First-principles data

Tl6WO12 [R-3] was studied in r2SCAN meta-GGA, where its bulk modulus equals 140 GPa.
CeCoAl4 [Pmma] was studied in DFT (PBEsol), where its bulk modulus equals 98 GPa.
ZnNi9O10 [P-1] was studied in r²SCAN+U, where its bulk modulus equals 211 GPa.
Within r²SCAN+U, La2NiMnO6 [P2_1/c] is found to have a bulk modulus of 167 GPa.
CaRh2Si2 [I4/mmm] was studied in r2SCAN meta-GGA, where its bulk modulus equals 131 GPa.
Within r2SCAN meta-GGA, Sc3GeSe2 [Immm] is found to have a bulk modulus of 84 GPa.
Sr2Mn2O5 [Pbam] was studied in r²SCAN+rVV10, where its bulk modulus equals 127 GPa.
Within r²SCAN+rVV10, tetragonal CsPb2Cl5 is found to have a bulk modulus of 21 GPa. In the lab, it shows a bulk modulus of 13.1 GPa (tetragonal layered, single crystal, 300 K, high-pressure single-crystal X-ray diffraction).
MgHgSeS [R3m] was studied in r²SCAN+rVV10, where its bulk modulus equals 55 GPa.
InSn2Te3 [P-3m1] was studied in r²SCAN+rVV10, where its bulk modulus equals 47 GPa.
SrNi7Ge12O32 [Cm] was studied in r²SCAN+U, where its bulk modulus equals 153 GPa.
ZrNbGa [P6_3/mmc] was studied in r2SCAN meta-GGA, where its bulk modulus equals 142 GPa.
SiTe [R3m] was studied in r2SCAN meta-GGA, where its bulk modulus equals 38 GPa.
Within r2SCAN meta-GGA, Gd2PdGe2 [C2/m] is found to have a bulk modulus of 95 GPa.
Sc2VPd9 [P4/mmm] was studied in r2SCAN meta-GGA, where its bulk modulus equals 167 GPa.
Sr4LaO(BO3)3 [Cm] was studied in r2SCAN meta-GGA, where its bulk modulus equals 92 GPa.
Within r²SCAN+rVV10, antiperovskite Sr3PbO [Pm-3m] is found to have a bulk modulus of 49 GPa.
Within r²SCAN+U, Ca2CoSi2O7 [P-421m] is found to have a bulk modulus of 97 GPa.
Hf7ZrO16 [P-1] was studied in r2SCAN meta-GGA, where its bulk modulus equals 204 GPa.
Within r2SCAN meta-GGA, LaNi2Al3 [Cmcm] is found to have a bulk modulus of 105 GPa.
Within r2SCAN meta-GGA, zabuyelite (Li2CO3) [C2/c] is found to have a bulk modulus of 60 GPa. Measurements on it find a bulk modulus of 31.5 GPa (powder, high-pressure neutron diffraction).
Within r2SCAN meta-GGA, GaTi6N3 [P21/m] is found to have a bulk modulus of 177 GPa.
Within r²SCAN+rVV10, Hf6Zr3N [R-3m] is found to have a bulk modulus of 120 GPa.
Within r2SCAN meta-GGA, VAl10 [Fd-3m] is found to have a bulk modulus of 96 GPa.